AlB2-type MgB2 (P6/mmm), +1.5% uniaxial strain along [11-20]
functional: TPSS
density of electronic states g(E) within roughly 0.2 eV on either side of the Fermi level: 0.234 states/eV per atom
mean Fermi velocity ⟨v$_F$⟩: 8.220 10⁵ m/s

hexagonal aluminum selenide (AlSe) (P6$_3$/mmc)
functional: MS2
density of electronic states g(E) within roughly 0.2 eV on either side of the Fermi level: 0.318 states/eV per atom
mean Fermi velocity ⟨v$_F$⟩: 7.624 10⁵ m/s

rhombohedral Ga$_2$Se$_2$Te (R$\bar{3}$m), +1% isotropic strain within the (0001) plane
functional: r2SCAN+rVV10
density of electronic states g(E) within roughly 0.2 eV on either side of the Fermi level: 0.268 states/eV per atom
total energy per atom referenced to zero strain: 2.132 meV per atom
direction-averaged in-plane stress σ$_{ip}$ (positive for tension): 1.395 GPa

Y3NiCu2Al3 (P-62m)
functional: TM
density of electronic states g(E) within roughly 0.2 eV on either side of the Fermi level: 0.784 states/eV per atom

cubic MnGa intermetallic (P2$_1$3)
functional: AM05
density of electronic states g(E) within roughly 0.2 eV on either side of the Fermi level: 0.876 states/eV per atom
degree of spin polarisation around E$_F$: -34.70 %
largest local spin magnetic moment μ$_{spin}$: 2.855 μB

Ti2HfGa5 (I4mm), on the lattice of Sc2HfGa5
functional: LDA
density of electronic states g(E) within roughly 0.2 eV on either side of the Fermi level: 0.590 states/eV per atom

CrB-type YGe (Cmcm), -3.6% uniaxial strain along [100]
functional: HSE06
density of electronic states g(E) within roughly 0.2 eV on either side of the Fermi level: 0.440 states/eV per atom
mean Fermi velocity ⟨v$_F$⟩: 5.361 10⁵ m/s
applied uniaxial stress (σ > 0 for tension): -4.500 GPa

orthorhombic zirconium zinc antimonide (ZrZnSb$_2$) (Amm2)
functional: SCAN
density of electronic states g(E) within roughly 0.2 eV on either side of the Fermi level: 0.550 states/eV per atom

rhombohedral zirconium aluminum nitride (Zr$_2$AlN) (R3m)
functional: LAK
density of electronic states g(E) within roughly 0.2 eV on either side of the Fermi level: 0.378 states/eV per atom
mean Fermi velocity ⟨v$_F$⟩: 4.880 10⁵ m/s

V2WTa2 (R-3m)
functional: vdW-DF-cx
density of electronic states g(E) within roughly 0.2 eV on either side of the Fermi level: 1.303 states/eV per atom

tetragonal MgY$_2$Rh intermetallic (P4/mmm)
functional: HISS
density of electronic states g(E) within roughly 0.2 eV on either side of the Fermi level: 0.667 states/eV per atom

rhombohedral Cu$_3$AsSe$_3$S (R3m), under 4 GPa pressure
functional: HSE06
density of electronic states g(E) within roughly 0.2 eV on either side of the Fermi level: 0.118 states/eV per atom

fluorite-type NiSi$_2$
functional: r2SCAN
density of electronic states g(E) within roughly 0.2 eV on either side of the Fermi level: 0.272 states/eV per atom
mean Fermi velocity ⟨v$_F$⟩: 6.645 10⁵ m/s
Drude plasma energy ħω_p averaged over directions: 5.335 eV
(ρλ)_avg over directions: 13.88 10⁻¹⁶ Ω m²
experiment: plasma energy = 4.6 eV

orthorhombic MoIrGeSi (Cmmm)
functional: HSE06
density of electronic states g(E) within roughly 0.2 eV on either side of the Fermi level: 0.394 states/eV per atom

cubic MnCo$_2$Sn intermetallic (Fm$\bar{3}$m), +1.5% isotropic strain within the (001) plane
functional: r2SCAN
density of electronic states g(E) within roughly 0.2 eV on either side of the Fermi level: 0.475 states/eV per atom
mean Fermi velocity ⟨v$_F$⟩: 4.579 10⁵ m/s
degree of spin polarisation around E$_F$: 8.19 %
largest local spin magnetic moment μ$_{spin}$: 3.494 μB
total energy per atom referenced to zero strain: 4.258 meV per atom
direction-averaged in-plane stress σ$_{ip}$ (positive for tension): 3.446 GPa
experiment: unstrained MnCo2Sn (L2_1, Fm-3m): ordered moment = 3.6 μB (for Mn)

cubic Sc$_2$RuCo intermetallic (Fm$\bar{3}$m)
functional: WC
remark: doubtful: the average over energy may be far from the value at the Fermi level itself, and can even change the other way
density of electronic states g(E) within roughly 0.2 eV on either side of the Fermi level: 0.612 states/eV per atom

CaLaZnIn (F-43m)
functional: MS-PBEl
density of electronic states g(E) within roughly 0.2 eV on either side of the Fermi level: 0.463 states/eV per atom
mean Fermi velocity ⟨v$_F$⟩: 4.769 10⁵ m/s

cubic InYScAl intermetallic (F$\bar{4}$3m)
functional: HISS
density of electronic states g(E) within roughly 0.2 eV on either side of the Fermi level: 0.362 states/eV per atom
mean Fermi velocity ⟨v$_F$⟩: 4.962 10⁵ m/s
G$_{VRH}$: 31.04 GPa
polycrystalline Young's modulus (Hill): 81.02 GPa
elastic stiffness coefficient c$_{11}$: 81.53 GPa
elastic stiffness coefficient c$_{12}$: 63.23 GPa

orthorhombic ZnAsTe (Pmn2$_1$)
functional: PBEsol
density of electronic states g(E) within roughly 0.2 eV on either side of the Fermi level: 0.390 states/eV per atom
Drude plasma energy ħω_p averaged over directions: 4.773 eV
(ρλ)_avg over directions: 15.96 10⁻¹⁶ Ω m²

rhombohedral Pd$_2$Zn$_3$ intermetallic (R$\bar{3}$m)
functional: WC
density of electronic states g(E) within roughly 0.2 eV on either side of the Fermi level: 0.203 states/eV per atom

tetragonal copper zirconium phosphide (CuZrP$_2$) (P4/nmm)
functional: r2SCAN
remark: doubtful: the average over energy may be far from the value at the Fermi level itself, and can even change the other way
density of electronic states g(E) within roughly 0.2 eV on either side of the Fermi level: 0.310 states/eV per atom

rhombohedral Ir$_3$Ni intermetallic (R$\bar{3}$m)
functional: WC
density of electronic states g(E) within roughly 0.2 eV on either side of the Fermi level: 1.237 states/eV per atom
mean Fermi velocity ⟨v$_F$⟩: 4.137 10⁵ m/s
largest local spin magnetic moment μ$_{spin}$: 0.000 μB

Si4CGe3 (P3m1)
functional: PBEsol
density of electronic states g(E) within roughly 0.2 eV on either side of the Fermi level: 0.145 states/eV per atom

SnSi4 (Imma)
functional: mTASK
density of electronic states g(E) within roughly 0.2 eV on either side of the Fermi level: 0.051 states/eV per atom

orthorhombic silver aluminum telluride (AgAlTe$_2$) (Pmn2$_1$)
functional: PBEsol
density of electronic states g(E) within roughly 0.2 eV on either side of the Fermi level: 0.029 states/eV per atom
G$_{VRH}$: 15.36 GPa
polycrystalline Young's modulus (Hill): 41.36 GPa
Poisson's ratio (Voigt–Reuss–Hill average): 0.346
isotropic aggregate V$_P$: 3.488 km s⁻¹
v$_t$ (polycrystal): 1.691 km s⁻¹

tetragonal HfMo$_5$ intermetallic (P4/mmm)
functional: LDA+U+SOC
density of electronic states g(E) within roughly 0.2 eV on either side of the Fermi level: 0.564 states/eV per atom

orthorhombic TiMoPt$_2$Al$_4$ intermetallic (Pmmm)
functional: BEEF-vdW
density of electronic states g(E) within roughly 0.2 eV on either side of the Fermi level: 0.737 states/eV per atom

hexagonal HfCuZn intermetallic (P$\bar{6}$m2)
functional: WC+SOC
density of electronic states g(E) within roughly 0.2 eV on either side of the Fermi level: 0.668 states/eV per atom
mean Fermi velocity ⟨v$_F$⟩: 4.574 10⁵ m/s

monoclinic Sn$_2$TaSe$_4$Te$_2$ (C2/m), +1% isotropic strain within the (001) plane
functional: r2SCAN+D3(BJ)
density of electronic states g(E) within roughly 0.2 eV on either side of the Fermi level: 0.309 states/eV per atom

NbS (P-6m2), +2% biaxial strain in the (10-10) plane, other dimensions held
functional: r2SCAN
density of electronic states g(E) within roughly 0.2 eV on either side of the Fermi level: 0.648 states/eV per atom
mean Fermi velocity ⟨v$_F$⟩: 5.497 10⁵ m/s
total energy per atom referenced to zero strain: 17.13 meV per atom
direction-averaged in-plane stress σ$_{ip}$ (positive for tension): 8.358 GPa

tetragonal strontium silver lead sulfide (SrAg$_2$PbS$_4$) (I$\bar{4}$2m), under uniaxial strain of +0.75% in the [100] direction
functional: AM05
density of electronic states g(E) within roughly 0.2 eV on either side of the Fermi level: 0.578 states/eV per atom

orthorhombic TiV$_6$Ga intermetallic (Amm2)
functional: HSE03+SOC
density of electronic states g(E) within roughly 0.2 eV on either side of the Fermi level: 0.935 states/eV per atom